Formula, Symmetry, System, Method, Result, observed
orthorhombic B2 Mg1 Ni5 (1 0 1), "Immm, orthorhombic", spin polarisation off, r²SCAN, work function 4.59 eV, -
tetragonal Ba2 N2 Zn1 (2 1 1), "I4/mmm, tetragonal", -, r²SCAN+rVV10, surface energy 0.63 J/m², -
orthorhombic Co2 In3 La7, "Cmmm, orthorhombic", -, r²SCAN+rVV10, formation energy -0.33 eV per atom, -
ilmenite CdSnO3, "R-3, rhombohedral", -, HSE, calculated band gap 2.84 eV, band gap 3.07 eV (ilmenite)
tetragonal Ba1 Nb7 O9, "P4/mmm, tetragonal", gap: HSE06, "Meep, on r²SCAN", mask's difference in best focus between two pitches 6.0 nm; contrast of the mask's dense lines 97.7 %, -
tetragonal Ag1 Ga1 O4 Zn2, "I-42m, tetragonal", -, HSE, calculated least direct gap 1.94 eV, -
orthorhombic Ag4 Ga2 La1 (1 5 0), "Cmmm, orthorhombic", -, GGA-PBEsol, surface energy 1.07 J/m², -
tetragonal Fe1 O4 Sr1, "I41/a, tetragonal", -, HSE, calculated least direct gap 3.08 eV, -
TlAgCd2Se4, Cm, -, HSE, free path beyond which half of the heat is carried at 300 K by the Boltzmann equation in HSE06 44.6 nm; share of the heat-carrying phonons' scattering that is by four-phonon collisions in HSE06 at 300 K 35.8 %, -
orthorhombic Ba2 O5 Sc2, "Pbam, orthorhombic", -, r²SCAN, lattice thermal conductivity in its best direction at 300 K by the Boltzmann equation in r2SCAN 4.76 W/(m K), -
orthorhombic Ge3 Sn1 Zr2, "Pmma, orthorhombic", -, r²SCAN, formation energy -0.56 eV per atom, -
monoclinic C1 Ce2 Co2 Ge2, "C2/m, monoclinic", -, r²SCAN, formation energy -0.55 eV per atom, -
orthorhombic Au1 Ge1 Te1, "Pca21, orthorhombic", -, r²SCAN+rVV10, net magnetic moment 0.00 μB per atom, -
monoclinic Cu2 Ge1 S2 Te1 (1 0 0), "Cc, monoclinic", -, r²SCAN+rVV10, surface energy 0.51 J/m², -
tetragonal Cu2 La2 Mg1 O6, "I4/mmm, tetragonal", -, r²SCAN+U, volume 12.2 Å³ per atom, -
tetragonal Cd1 Cs2 Ge1 Te4, "I-42m, tetragonal", -, r²SCAN+rVV10, shear modulus 10 GPa; Young's modulus 26 GPa, -
cubic Ga7 In1 Sb8, "F-43m, cubic", -, r²SCAN+rVV10, density 5.61 g/cm³; energy above competing phases 10 meV/atom; cohesive energy 3.08 eV/atom, -
monoclinic Cu1 Li1 Te3 Zr1, "C2/m, monoclinic", -, B3LYP, formation energy -0.90 eV per atom, -
orthorhombic Cr1 La1 O1 Se2, "Pnma, orthorhombic", -, r²SCAN, bulk modulus 83 GPa, -
tetragonal Ag1 Cd1 Cu1 Si1 Te4, "I-4, tetragonal", -, r²SCAN+rVV10, lattice thermal conductivity along a at 300 K by the Boltzmann equation in r2SCAN 2.06 W/(m K); lattice thermal conductivity along b at 300 K by the Boltzmann equation in r2SCAN 2.06 W/(m K); lattice thermal conductivity along c at 300 K by the Boltzmann equation in r2SCAN 1.73 W/(m K); free path beyond which half of the heat is carried at 300 K by the Boltzmann equation in r2SCAN 75.7 nm; mean lattice thermal conductivity with one isotope of each element at 300 K by the Boltzmann equation in r2SCAN 1.97 W/(m K); share of the heat-carrying phonons' scattering that is by four-phonon collisions at 300 K by the Boltzmann equation in r2SCAN 20.8 %, -
monoclinic Fe1 O6 Pd1 Sr2, "C2/m, monoclinic", -, r²SCAN+U, largest atomic moment 3.77 μB; magnetisation 0.00 T; size of the spin polarisation at Fermi level 0.00 %; lead of parallel spins over the best other order -45 meV per magnetic atom, -
kesterite-type Ag2ZnGeS4, -, -, HSE, lattice thermal conductivity along a at 300 K by the Boltzmann equation in HSE06 1.16 W/(m K); lattice thermal conductivity along b at 300 K by the Boltzmann equation in HSE06 1.16 W/(m K); lattice thermal conductivity along c at 300 K by the Boltzmann equation in HSE06 1.02 W/(m K); free path beyond which half of the heat is carried at 300 K by the Boltzmann equation in HSE06 36.1 nm; mean lattice thermal conductivity with one isotope of each element at 300 K by the Boltzmann equation in HSE06 1.12 W/(m K); share of the heat-carrying phonons' scattering that is by four-phonon collisions at 300 K by the Boltzmann equation in HSE06 28.4 %, -
Sm2Si2O7, P21/c, -, "a photodiode's simulation (drift-diffusion, with HSE06's gap and AMSET on r²SCAN's bands)", bandwidth-efficiency product 0.00 GHz; quantum efficiency at 193 nm 0.00 %, -
cubic Cu1 Rh1 V6, "Pm-3, cubic", -, r²SCAN, density 7.50 g/cm³; energy above competing phases 34 meV/atom; cohesive energy 4.84 eV/atom; states at Fermi level 0.87 per eV per atom, -
TlBa2TaO6, Fm-3m, (100) surface, r²SCAN, surface energy 1.07 J/m², -
triclinic FeVO4, -, -, r²SCAN+U, formation energy -2.07 eV per atom, formation enthalpy -277.72 kcal/mol (298 K)
trigonal Ag1 Br6 Rb2 Rh1, "P-3m1, trigonal", -, HSE, calculated band gap 2.20 eV, -
orthorhombic Hf3 In1 O1, "Cmcm, orthorhombic", -, r²SCAN, net magnetic moment 0.00 μB per atom, -
tetragonal Mg4 Se1 Te3, "P-4m2, tetragonal", "temperature: 300, mass of: Mg, mass: 112.4", "Boltzmann equation in r²SCAN, with Mg's mass set to 112.4", "share of the lattice thermal conductivity that is tunnelling between modes at 300 K by the Boltzmann equation in r2SCAN, with one element's mass changed 1.21 %; share of the heat-carrying phonons' scattering that is by four-phonon collisions at 300 K by the Boltzmann equation in r2SCAN, with one element's mass changed 14.2 %; free path beyond which half of the heat is carried at 300 K by the Boltzmann equation in r2SCAN, with one element's mass changed 91.0 nm; lattice thermal conductivity along a at 300 K by the Boltzmann equation in r2SCAN, with one element's mass changed 7.18 W/(m K); lattice thermal conductivity along b at 300 K by the Boltzmann equation in r2SCAN, with one element's mass changed 7.18 W/(m K); lattice thermal conductivity along c at 300 K by the Boltzmann equation in r2SCAN, with one element's mass changed 6.16 W/(m K)", -
triclinic C5 Ca4 Co3, "P-1, triclinic", -, HSE, calculated band gap 0.27 eV, -
monoclinic Al1 Cu2 Ga1 S2 Te2 (1 0 -1), "C2, monoclinic", -, r²SCAN, surface energy 0.68 J/m², -
1T-SnSe2, P-3m1, -, r²SCAN+rVV10, lattice thermal conductivity along a at 300 K by the Boltzmann equation in r2SCAN 9.68 W/(m K); lattice thermal conductivity along b at 300 K by the Boltzmann equation in r2SCAN 9.68 W/(m K); lattice thermal conductivity along c at 300 K by the Boltzmann equation in r2SCAN 1.49 W/(m K); free path beyond which half of the heat is carried at 300 K by the Boltzmann equation in r2SCAN 31.6 nm; mean lattice thermal conductivity with one isotope of each element at 300 K by the Boltzmann equation in r2SCAN 7.09 W/(m K); share of the heat-carrying phonons' scattering that is by four-phonon collisions at 300 K by the Boltzmann equation in r2SCAN 5.0 %, "thermal conductivity 6.9 W/(m K) (single crystal, in the basal plane, 300 K, laser flash), thermal conductivity 0.9 W/(m K) (single crystal, along c, 300 K, laser flash)"